r2SCAN, from the Fermi surface gives Ba2Si3 in Cmcm a mean plasma frequency of 2.99 eV. the Bethe-Salpeter equation (on r2SCAN's bands, from G0W0's gap) predicts that cerussite (PbCO3) in Pnma has a calculated photon energy of the first bright exciton (counted from G0W0's gap) of 5.35 eV. DFT-r2SCAN gives V3O2Te4 in C2/m a density of 5.07 g/cm³, an energy above competing phases of 173 meV/atom, a cohesive energy of 4.30 eV/atom and a states at Fermi level of 0.42 per eV per atom. r2SCAN+U gives Zn2V4O9 in C2/c a density of 5.12 g/cm³ and an energy above competing phases of 42 meV/atom. DFT-r2SCAN gives GdPd2Al3 in P6/mmm (remark: the magnetic order is undecided) a net magnetic moment of 0.00 μB/atom. anisotropic Eliashberg theory in r2SCAN predicts that Sr2Ag5Zn5 in Pmmm has a superconducting temperature by anisotropic Eliashberg theory in r2SCAN, with any correction for spin-orbit coupling of 0.9 K. DFT-PBEsol gives Ni7Zn2Ga3 in Fmmm a phonon-limited resistivity at 300 K along the best direction of 5.41 μΩ cm, a ratio of the highest to the lowest resistivity by direction of 2.42, a phonon-limited resistivity at 77 K by Ziman's formula of 1.27 μΩ cm, a rise of the phonon-limited resistivity with temperature at 300 K of 0.364 % per K, a Drude lifetime of the electrons at 300 K of 24.4 fs and a plasma energy in PBEsol of 4.89 eV. DFT-r2SCAN gives wurtzite HgSe a volume of 29.6 Å³/atom. Measurements on HgSe (F-43m) find a volume of 28.07 Å³/atom (diffraction). DFT-r2SCAN gives the GdRhTe (210) surface in F-43m a surface energy of 1.04 J/m2. DFT-r2SCAN gives Ti2AlN MAX phase a product of λ and the phonons' mean square energy in r2SCAN, with any correction for spin-orbit coupling of 498 meV² and a logarithmic mean energy of the phonons that couple in r2SCAN, with any correction for spin-orbit coupling of 36.0 meV. r2SCAN+rVV10 gives NbW3 in Fm-3m a spin polarisation of the current, negative for the minority spin of 0.00 %, a root-mean-square Fermi velocity of 8.66 10⁵ m/s, a lowest plasma frequency of any direction of 7.08 eV, a resistivity times mean free path of 9.3 10⁻¹⁶ Ω m², a resistivity times mean free path, along the best axis of 9.3 10⁻¹⁶ Ω m² and a resistivity times mean free path, along the worst axis of 9.3 10⁻¹⁶ Ω m². DFT-r2SCAN gives sulvanite Cu3NbSe4 in P-43m a calculated band gap of 1.54 eV. Measurements on Cu3NbSe4 (P-43m) find a band gap of 2.14 eV (powder, optical absorption). G0W0@r2SCAN gives VWNi6 in Pmm2 a lifetime of electrons at 2 eV by G0W0 of 4.5 fs, an inelastic mean free path of electrons at 2 eV by G0W0 of 1.3 nm, an inelastic mean free path of electrons at 5 eV by G0W0 of 1.1 nm, a lifetime of holes at 2 eV by G0W0 of 3.7 fs and an inelastic mean free path of holes at 2 eV by G0W0 of 0.5 nm. r2SCAN+U gives ZnFeF4 in P2/c a volume of 11.8 Å³/atom. DFT-r2SCAN predicts that the HoCoSi2 (001) surface in Cmcm (spin polarisation off) has a surface energy of 1.60 J/m2. DFT-r2SCAN predicts that As3O3S in R-3 has a net magnetic moment of 0.00 μB/atom. r2SCAN+rVV10 predicts that 3R-MoS2 in R3m has a volume of 18.0 Å³/atom. In the lab, MoS2 (R3m) shows a volume of 17.68 Å³/atom (diffraction). DFT-r2SCAN predicts that SrCaFeTaO6 in P21 has a bulk modulus of 172 GPa. DFT-r2SCAN gives Na3GaS3 in P21/c a density of 2.51 g/cm³, an energy above competing phases of -1 meV/atom and a cohesive energy of 3.36 eV/atom. the Bethe-Salpeter equation for an X-ray absorption spectrum (on r2SCAN's bands) gives LuCuO3 in Pnma (remark: at one of O's 2 sites) a cross-section at the first peak of the O K edge by the Bethe-Salpeter equation of 1.47 Mb. Meep, on r2SCAN+U with the gap of HSE06 predicts that LiGdMo2O8 in I-4 has a wire-grid extinction ratio at 248 nm of 5.3 dB and a wire-grid transmittance at 248 nm of 81 %. r2SCAN with the coupling to phonons predicts that Y2NiP2 in P63/mmc has a Sommerfeld coefficient γ in r2SCAN, with any correction for spin-orbit coupling of 4.85 mJ/(mol K²). DFT-r2SCAN predicts that In3PTe3 in Pmn21 has a density of 5.37 g/cm³, an energy above competing phases of 19 meV/atom and a cohesive energy of 2.90 eV/atom. anisotropic Eliashberg theory in r2SCAN gives YZr3N4 in R-3m (spin-orbit: if heavy) a superconducting temperature by anisotropic Eliashberg theory in r2SCAN, with any correction for spin-orbit coupling of 9.3 K. DFT-r2SCAN gives PtGe2 in Pnnm a shear modulus of 61 GPa and a Young's modulus of 158 GPa. ensemble Monte Carlo (on r2SCAN's valleys corrected by HSE06) predicts that LiSiS2 in P2/m (remark: with couplings borrowed from higher states) has a fall of the electrons' velocity between the field of its maximum and twice that field of 14 %, a maximum drift velocity of electrons of 2.11 10⁷ cm/s, a field at which electrons reach 90% of their maximum velocity of 200 kV/cm, an electron mobility along the field by Monte Carlo of 220 cm²/(V s), a mean energy of electrons at 100 kV/cm of 0.059 eV and a mean velocity of electrons over their first 50 nm at 100 kV/cm of 1.313 10⁷ cm/s. DFT-r2SCAN predicts that Sc5Ni2Bi in I4/mcm has a bulk modulus of 56 GPa. DFT-r2SCAN predicts that MgScAlO4 in R3m has a lattice thermal conductivity in its best direction at 300 K by the Boltzmann equation in r2SCAN of 26.08 W/(m K). r2SCAN with independent particles and HSE06's gap, at 589 nm gives Y3GaO6 in Cmc21 a birefringence at 589 nm, if that lies below the direct gap of 0.034 and a refractive index at 589 nm, if that lies below the direct gap of 1.93. TASK gives chalcopyrite ZnSnP2 in I-42d a calculated band gap of 1.82 eV. As measured, it has a band gap of 1.62 eV. DFT-r2SCAN predicts that LiMgInO3 in Imm2 has a formation energy of -2.28 eV/atom. DFT-r2SCAN gives the HoIrSi2 (110) surface in Cmcm a surface energy of 1.59 J/m2.